Calculations on Tl2Sn2S3 (C2/c) with r²SCAN+rVV10 yield an atomic volume of 27.3 Å^3/atom.
With r2SCAN, we obtain for Mg3CdSe4 (Pmn21) an atomic volume of 26.9 Å^3/atom.
With r2SCAN, we obtain for Co7InN2 (Fm-3m) an atomic volume of 10.7 Å^3/atom.
As measured, CdP4 (P21/c) has a volume of 20.67 Å³/atom (diffraction). Calculations on CdP4 (P2_1/c) with r²SCAN+rVV10 yield an atomic volume of 20.4 Å^3/atom.
Calculations on MgBeSn2As4 (I-42m) with r²SCAN+rVV10 yield an atomic volume of 24.5 Å^3/atom.
With r2SCAN, we obtain for Ni4SiB (Pnma) an atomic volume of 9.7 Å^3/atom.
With r²SCAN+rVV10, we obtain for ScSbSe3 (Pnma) an atomic volume of 26.2 Å^3/atom.
In the lab, NdMnO3 (Pnma) shows a volume of 11.90 Å³/atom (diffraction). With HSE06, we obtain for orthorhombic NdMnO3 an atomic volume of 12.0 Å^3/atom.
As measured, ReSi (P213) has a volume of 13.61 Å³/atom (diffraction). Calculations on FeSi-type ReSi with r2SCAN yield an atomic volume of 13.6 Å^3/atom.
Calculations on PbZr15O32 (P1) with PBE0 yield an atomic volume of 11.8 Å^3/atom.
Calculations on Bi12SnO20 (I23) with r2SCAN yield an atomic volume of 16.4 Å^3/atom.
With r2SCAN, we obtain for SrMg8Ag4 (I4/mmm) an atomic volume of 21.5 Å^3/atom.
Calculations on elpasolite Cs2AgScBr6 with HSEsol yield an atomic volume of 32.3 Å^3/atom.
With HSE06, we obtain for CuGeAsS (Pmn2_1) an atomic volume of 20.4 Å^3/atom.
Calculations on pyrochlore La2Hf2O7 (Fd-3m) with PBE0 yield an atomic volume of 14.2 Å^3/atom.
Calculations on TlAl7Te16O44 (P1) with r2SCAN yield an atomic volume of 14.8 Å^3/atom.